Calculated properties

Crystal, Symmetry, System, Theory, Remark, Result, lab value
Ga2Pd3B, Pmm2, -, HISS+SOC, -, cell volume per atom 13.7 Å3/atom, -
ZrTl2Cl4IBr, Cm, +3% biaxial strain parallel to (001), DFT-r2SCAN, -, lowest Γ-point phonon frequency excluding acoustic modes (imaginary reported as negative) 11.07 cm^-1; average high-frequency dielectric constant 3.850; long-wavelength index of refraction (isotropic average) 1.962, -
ScTiP2, P4/mmm, -, DFT-PBEsol, -, "elastic modulus C13 37.46 GPa; elastic modulus C33 297.7 GPa; elastic modulus C44 53.67 GPa; Drude plasma energy ħω_p averaged over directions 4.661 eV; unscreened plasma energy in the basal plane 4.439 eV; ħω_p,c 5.075 eV", -
Co2RuNb, P4/mmm, -, DFT-PBEsol, -, compression modulus 272 GPa, -
BSiAsN4, R3, -, DFT-r2SCAN, doubtful, electron effective mass m* 0.67 m_e, -
MoGe, Pm-3m, keeping the MoSi lattice, HSEsol, -, theoretical band gap Eg 0.00 eV, -
NiLaO2, P4/mmm, -, DFT-PBEsol, without LO-TO splitting, ω_max(Γ) 543 cm^-1, -
GaLiSSe, I2_12_12_1, -, PET-OMAD-S+D3(BJ) (machine-learned potential), -, Debye characteristic temperature from elastic data 261.1 K, -
Mo3Ir, Pm-3n, -1% uniaxial strain along [111], HSE12, -, theoretical band gap Eg 0.00 eV, "unstrained Mo3Ir (Pm-3n): band gap = 0 eV (a metal, no gap)"
ordered HgS0.2Se0.8, I-4m2, -, DFT-PBEsol, without LO-TO splitting, ω_max(Γ) 230 cm^-1, -
Al3NP2, Imm2, -, r2SCAN+D3(BJ), doubtful: it includes the strain energy of another functional's geometry, enthalpy of formation -0.88 eV/atom, -
GaAsS4, I-4, -, TM, doubtful, hole conductivity effective mass (directional harmonic mean) 0.589 m_e, -